First-principles data

crystal, space group, case, method, result, experiment
Fe2Er3Si3, "Cmcm, #63", -, r²SCAN, bulk modulus 99 GPa, -
CoCs2Se2, "Ibam, #72", (010) surface plane, r²SCAN, surface energy 0.13 J/m², -
CaO3, "Aea2, #41", -, HSE06, computed least direct gap 4.68 eV, -
ZnCu6Si, "P-6m2, #187", -, r²SCAN, bulk modulus 159 GPa, -
InAl2N3, Cmc21, -, HSE06, formation energy -0.97 eV per atom, -
D03 GaFe3, "Fm-3m, #225", -, r²SCAN+DMFT at 600 K with a fixed double counting, "magnetic ions' share of the states at the poorer edge of the gap by DMFT, taken as 0 if there is no gap or a wide band sets it 0.00 %; mean lasting moment of the Fe atoms by DMFT 1.41 μB", -
lithium niobite (LiNbO2), "P63/mmc, #194", -, r²SCAN, electronic permittivity by r2SCAN 8.27, -
β-Mn2V2O7, C2/m, transition: either, HSE06 fit to orders, mean-field ordering temperature by the fit to orders in HSE06 41 K; Curie-Weiss temperature by the fit to orders in HSE06 12 K; magnon bandwidth by the fit to orders in HSE06 7 meV, -
Ti2Pd2Au, Cmcm, -, r²SCAN, magnetic moment 0.00 μB per atom, -
C36 Zn2Hf, "P63/mmc, #194", -, r²SCAN, volume 16.1 Å³ per atom, Zn2Hf (Fd-3m): volume = 16.34 Å³/atom (diffraction)
CdAgNaS2, "P3m1, #156", -, r²SCAN+rVV10, shear modulus 16 GPa; Young's modulus 42 GPa, -
Cd2Sb2O7, C2/m, -, HSE06, volume 15.7 Å³ per atom, -